Simulation summary

hcp Ru (P63/mmc, #194), (11-20) in-plane biaxial strain of -2.4% / WC (remark: without LO-TO splitting) / highest-frequency Γ mode without LO–TO splitting 309 cm-1
wurtzite GaSb, (10-10) in-plane biaxial strain of +2% / GGA-PBEsol (remark: without LO-TO splitting) / highest-frequency Γ mode without LO–TO splitting 216 cm-1; vs lab value: unstrained GaSb (zinc blende, F-43m): highest zone-centre phonon = 225.6 cm⁻¹ (Raman scattering)
CoCuGeSi (Pm, #6) / MACE-MPA-0 (machine-learned potential) (remark: without LO-TO splitting) / highest-frequency Γ mode without LO–TO splitting 348 cm-1
Sb2SeTe2, two-dimensional (2D) nanosheet / GGA-PBEsol (remark: without LO-TO splitting) / highest-frequency Γ mode without LO–TO splitting 186 cm-1
InAsS2 (P-6m2, #187) / PET-MAD-S 1.6 (machine-learned potential) (remark: without LO-TO splitting) / highest-frequency Γ mode without LO–TO splitting 334 cm-1
CdHgZn2Se4 (P3m1, #156) / PET-OMAD-S (machine-learned potential) (remark: without LO-TO splitting) / highest-frequency Γ mode without LO–TO splitting 223 cm-1
IrO2 (P42/mnm, #136), uniaxial strain ε = +2% along [001] / DFT-LDA (remark: without LO-TO splitting) / highest-frequency Γ mode without LO–TO splitting 792 cm-1; vs lab value: unstrained IrO2 (rutile, P42/mnm): highest zone-centre phonon = 752 cm⁻¹ (Raman scattering)
ordered InAs0.5P0.5 (P-4m2, #115), (001) plane strained biaxially by +2.4%, remaining dimensions unchanged / PET-OMAD-S (machine-learned potential) (remark: without LO-TO splitting) / highest-frequency Γ mode without LO–TO splitting 277 cm-1